Formula  Symmetry  System  Theory  Remark  Result  observed
CdSn3TeSSe2  Amm2  on the lattice of CdZn3TeSSe2  r²SCAN  -  DOS within ~0.2 eV of EF 0.309 states/eV per atom  -
Ba2GaO3Br  #129  -  DD-r2SCANH  -  calculated minimum direct energy gap 4.657 eV  -
SiC  #65  at 9 GPa  PET-MAD-S 1.6+D3(BJ) (machine-learned potential)  doubtful: it relaxed to a cell whose proportions differ from the given one's by over 8%  average volume per atom 12.6 Å³/atom  SiC (24-layer polytype, R3m) at ambient pressure: volume = 10.37 Å³/atom (diffraction)
Ag2Ga2S3Te  C2  +1.5% biaxial strain in the (010) plane  revPBE0  -  lowest Γ-point phonon frequency excluding acoustic modes (imaginary reported as negative) 34.41 cm^-1  -
perovskite KMgF3  #221  -  PET-OMAD-S (machine-learned potential)  -  modulus of rigidity (Hill average) 45.97 GPa; Young's modulus E in the Hill approximation 113.7 GPa; elastic stiffness c11 137.5 GPa; elastic stiffness c12 39.28 GPa; elastic stiffness c44 44.00 GPa; highest phonon frequency at q = 0 for the cell used in the calculation 496.7 cm^-1  shear modulus = 48.75 GPa (cubic perovskite, 293 K, Hill average of single-crystal elastic constants, ultrasonic pulse), C11 = 138.5 GPa (298 K, ultrasonic pulse superposition), C12 = 43.6 GPa, C44 = 50 GPa (298 K, ultrasonic pulse superposition)
In6As5Sb  P-4m2  -  HSE06  -  calculated Eg 0.19 eV  -
CaLaPdAu  #38  on the lattice of CaLaPdCu  OFR2  -  DOS within ~0.2 eV of EF 0.643 states/eV per atom; Fermi velocity averaged over the Fermi surface 4.338 10⁵ m/s  -
Zn4Se2STe  #8  -  PET-MAD-S 1.6 (machine-learned potential)  -  modulus of rigidity (Hill average) 28.19 GPa; Young's modulus E in the Hill approximation 72.97 GPa; highest phonon frequency at q = 0 for the cell used in the calculation 284.4 cm^-1; mixing energy relative to Zn4S3Te and Zn4Se3Te in the Cm structure 5.513 meV per atom; VRH Poisson's ratio 0.294; polycrystalline longitudinal sound velocity 4.334 km/s  -
Sc3AlN4  Pm-3m  -2.25% uniaxial strain along [001], other dimensions held  HSE06  -  calculated Eg 1.33 eV  -
Zr2NbRuN4  #25  -  PET-OMat-S (machine-learned potential)  -  lowest Γ-point phonon frequency excluding acoustic modes (imaginary reported as negative) -42.31 cm^-1  -
SrBi2Sc2O7  #155  -  DD-r2SCANH  -  calculated minimum direct energy gap 6.116 eV  -
rock-salt ZnO  Fm-3m  -1% uniaxial strain along [001]  AM05  without LO-TO splitting  maximum zone-center phonon frequency (no LO-TO splitting) 302 cm^-1  unstrained ZnO (P63mc): highest zone-centre phonon = 551.7 cm⁻¹ (single crystal, 10 K, inelastic neutron scattering)
Na2AgCl3  #139  -  r²SCAN  -  lattice constant a 3.947 Å; c-axis length 16.75 Å; ρ 3.311 g/cm³; mean NN distance 2.776 Å; mean interatomic distance between chlorine and its 6 nearest neighbouring atoms 2.791 Å  -
NbPt3S6Se2  #156  -  r2SCAN+D3(BJ)  -  ρ 7.179 g/cm³; mean NN distance 2.435 Å; lattice constant a 3.547 Å; c-axis length 21.84 Å; ⟨dNN⟩ (Nb site, 6-fold coordination) 2.510 Å  -
CdBe5S5Se  #156  -  PET-OMAD-S (machine-learned potential)  -  lowest Γ-point phonon frequency excluding acoustic modes (imaginary reported as negative) 42.62 cm^-1  -
InAl4PAs4  #160  -  AM05  -  formation enthalpy -0.36 eV/atom  -
HfIr2Si2  I4/mmm  -  optB88-vdW  -  average volume per atom 15.7 Å³/atom  -
SrCaAu2As2  Imm2  -  PBEsol+D3(BJ)  doubtful: it includes the strain energy of another functional's geometry  formation enthalpy -0.92 eV/atom  -
Mn3ZnS2Te2  #6  +1.2% shear strain between [001] and [010]  r²SCAN  -  magnetic moment 0.00 Bohr magnetons per atom  -
Ru3Pt2Ni  #123  -  r²SCAN  without LO-TO splitting  maximum zone-center phonon frequency (no LO-TO splitting) 249 cm^-1  -
AlB2PAs2  Imm2  +2% uniaxial strain along [010]  GGA-PBEsol  -  average volume per atom 15.9 Å³/atom  -
ordered Cs0.5K0.5H  #160  on the lattice of CsRbH2  r²SCAN  without LO-TO splitting  maximum zone-center phonon frequency (no LO-TO splitting) 707 cm^-1  -
LaCuSi3  #107  -  PET-MAD-S 1.6 (machine-learned potential)  -  elastic stiffness c44 62.31 GPa; VRH Poisson's ratio 0.315; polycrystalline longitudinal sound velocity 5.363 km/s; polycrystalline shear wave velocity 2.788 km/s; θD from elastic constants 358.6 K  -
pyrite-type ZnO2  -  -  LDA  -  ε∞ (isotropic average) 4.232; mean long-wavelength refractive index 2.057; optical birefringence (extraordinary minus ordinary) 0.000  -
Sr2Au3Ge  #166  -  r²SCAN  -  lowest Γ-point phonon frequency excluding acoustic modes (imaginary reported as negative) 36.83 cm^-1  -
Cs2CdBr  #63  -  GGA-PBEsol  -  DOS within ~0.4 eV of EF 0.412 states/eV per atom; modulus of rigidity (Hill average) 3.84 GPa; Young's modulus E in the Hill approximation 9.93 GPa; highest phonon frequency at q = 0 for the cell used in the calculation 124.6 cm^-1; VRH Poisson's ratio 0.292; polycrystalline longitudinal sound velocity 1.851 km/s  -
ZnInCd3  Cm  -  HSE06  -  calculated Eg 0.00 eV  -
MgAg2TiS4  I-42m  -  r2SCAN+D3(BJ)  -  formation enthalpy -1.03 eV/atom  -
Rb2PdCuF6  Fm-3m  on the lattice of Rb2PdAgF6  GGA-PBEsol  -  calculated Eg 0.00 eV  -
Au3Sn6Bi2Sb  C2/m  -  r²SCAN  -  mean interatomic distance between antimony and its 6 nearest neighbouring atoms 3.069 Å; mean interatomic distance between bismuth and its 6 nearest neighbouring atoms 3.147 Å  -
ZrAsP  #129  -  PET-OMat-S (machine-learned potential)  -  compression modulus 110 GPa  -
HfAlSe  P4/nmm  on the lattice of HfGaSe  GGA-PBEsol  doubtful: two programs disagree under PBEsol  ρλ along the c-axis 32.92 10⁻¹⁶ Ω m²  -